First-principles data

Crystal & Symmetry & Case & Functional & Remark & Result & experiment \\
\hline
Mg6GeO8 & Fm-3m & - & DFT-r2SCAN & - & modulus of rigidity (G) 113 GPa; E 272 GPa & - \\
MnIrO$_4$ & #109 & - & Boltzmann equation in the hybrid HSE06 & without scattering by spins & ratio of maximum to minimum directional lattice thermal conductivity at 300 K from the Boltzmann transport equation with HSE06 1.24; lattice contribution to the thermal conductivity at 300 K, minimized over direction (Boltzmann equation, HSE06 hybrid functional) 50.39 W/mK; average lattice thermal conductivity at 300 K (HSE06) 54.38 W/mK & - \\
B2 OsAl & - & - & DFT-r2SCAN & - & formation energy per atom -0.44 eV/atom & formation enthalpy = -77 kJ/mol (powder, direct synthesis calorimetry) \\
ordered Mg$_{0.5}$Hg$_{0.25}$Zn$_{0.25}$S & #121 & - & DFT-HSE06 & with a line 97% as strong at 258 cm⁻¹ & HSE06 frequency of the most intense IR mode 345 cm⁻¹ & - \\
CuIn$_2$AsTe$_2$ & #119 & - & HSE06 with spin-orbit coupling where it matters, over all directions & - & m$_e$* 0.06 m0 & - \\
RbBiS$_2$ & #166 & (10$\bar{1}$4) surface plane & r²SCAN+rVV10 & - & ionization energy 4.56 eV & - \\
Hf$_3$TaRu$_4$ & #123 & (110) surface plane & DFT-r2SCAN & - & WF 4.47 eV & - \\
CdRuO4 & P2/c & - & DFT-HSE06 & - & computed VBM–CBM gap 1.20 eV & - \\
InNbS$_2$ & #187 & - & r²SCAN+rVV10 & - & density 5.72 g/cc; energy relative to the most stable decomposition products 31 meV atom⁻¹; E$_{coh}$ 4.90 eV/atom; total DOS at the Fermi energy 0.32 per eV per atom & - \\
calcite-type FeBO3 & R-3c & - & PBEsol+DMFT at 600 K with no U on the anions & - & DMFT absorption onset (α = 5 μm⁻¹) in the insulating state 4.0 eV; α$_{DMFT}$(λ = 633 nm) 0.0 per μm; DMFT reflectance at 633 nm 9 %; E$_g$ (paramagnetic, DMFT optics) 3.7 eV; solar-weighted absorptance of a 200 nm layer from dynamical mean-field theory 0.2 % & - \\
Sc$_2$TiIr$_5$B$_2$ & #127 & - & r²SCAN+rVV10 & - & spectral width of the hyperbolic region 0.58 eV; C*$_{ab}$ 0.0; lightness in CIE L*a*b* colour space 76; CIELAB red–green component 0.00; b* 0.0; minimum plasma energy over polarizations 0.85 eV & - \\
BaNiO3-type BaTiS$_3$ & - & (20$\bar{2}$1) surface plane & r²SCAN+rVV10 & - & surface formation energy 0.56 J/m² & - \\